Calculated properties

mBJ run on InScN2 (R-3m, #166), Sc_In⁰ defect, 28 atoms per supercell finished: calculated largest gap near EF = 2.587 eV, calculated electronic gap between occupied and empty levels = 2.587 eV
HSE06@PBE run on Al2Ga5InN8 (I-4m2, #119) finished: calculated largest gap near EF = 2.972 eV, calculated electronic gap between occupied and empty levels = 2.972 eV
DFT (r2SCAN) run on KLi4NbO5 (P-1), neutral O vacancy (site 4 of 5), 44-atom cell finished: calculated largest gap near EF = 2.298 eV, calculated electronic gap between occupied and empty levels = 1.941 eV
HSE06@PBE run on monoclinic ZrO2 finished: calculated largest gap near EF = 5.554 eV, calculated electronic gap between occupied and empty levels = 5.554 eV [experimental value: band gap = 5.5 eV]
DFT (LDA) run on Sc2Ge2S5 (P-3m1, #164), Cl_S defect (next to 3 Ge and 3 Sc), 1 out of 20 (remark: doubtful: the moment doesn't fit the electron count, so bands are partly filled on this k-mesh) finished: calculated largest gap near EF = 0.252 eV, calculated electronic gap between occupied and empty levels = 0.000 eV
PBE+D3(BJ) run on MoW3S6Se2 (Pm, #6) finished: calculated largest gap near EF = 0.818 eV, calculated electronic gap between occupied and empty levels = 0.818 eV
PBEsol+D3(BJ) run on BiLi3 (P63/mmc, #194) finished: calculated largest gap near EF = 0.204 eV, calculated electronic gap between occupied and empty levels = 0.204 eV [experimental value: BiLi3 (Fm-3m): band gap = 0.7 eV (thermal gap)]
PBEsol+U run on anatase TiO2, N_O defect, 1 out of 20 finished: calculated largest gap near EF = 1.306 eV, calculated electronic gap between occupied and empty levels = 0.714 eV [experimental value: undoped TiO2 (anatase, I41/amd): band gap = 3.2 eV]
r2SCAN0 run on InAl2P2As (P3m1), S substituting for P (next to 4 Al), 1 in 8 finished: calculated largest gap near EF = 1.187 eV, calculated electronic gap between occupied and empty levels = 0.000 eV
HSE06@PBE run on rutile GeO2 (P42/mnm, #136) finished: calculated largest gap near EF = 3.412 eV, calculated electronic gap between occupied and empty levels = 3.412 eV [experimental value: band gap = 4.68 eV (rutile)]
DFT (LDA) run on Ga3InSe2S2 (P3m1, #156) finished: calculated largest gap near EF = 0.618 eV, calculated electronic gap between occupied and empty levels = 0.618 eV
HSEsol run on TiInAlMgN4 (P3m1, #156) finished: calculated largest gap near EF = 1.208 eV, calculated electronic gap between occupied and empty levels = 1.208 eV
hybrid DFT (HSE06) run on sillimanite (Al2SiO5) finished: calculated largest gap near EF = 7.088 eV, calculated electronic gap between occupied and empty levels = 7.088 eV [experimental value: band gap = 9.1 eV (single crystal, XPS valence edge plus core-level electron energy loss onset)]
PBE0@PBE run on AlN, N_Al⁰ defect, 36 atoms per supercell (remark: doubtful) finished: calculated largest gap near EF = 2.799 eV [experimental value: undoped AlN (adamantine, P63mc): band gap = 6.2 eV (300 K)]
HSE06@PBE run on Al2H3P3O9 (P63/m, #176), N_O defect (2-fold site), 1 out of 18 finished: calculated largest gap near EF = 3.998 eV, calculated electronic gap between occupied and empty levels = 2.870 eV, total magnetization of the cell = 1 μB, largest local spin magnetic moment μ_spin = 0.284 μB
r2SCAN+D3(BJ) run on MoWS2Se2 (P-6m2, #187), Sb_Se defect, 1 out of 8 (remark: doubtful: the moment doesn't fit the electron count, so bands are partly filled on this k-mesh) finished: calculated largest gap near EF = 0.295 eV, calculated electronic gap between occupied and empty levels = 0.000 eV [experimental value: MoWS2Se2 (alloy, P63/mmc): optical gap = 1.74 eV (nanostructure, UV-Vis absorbance)]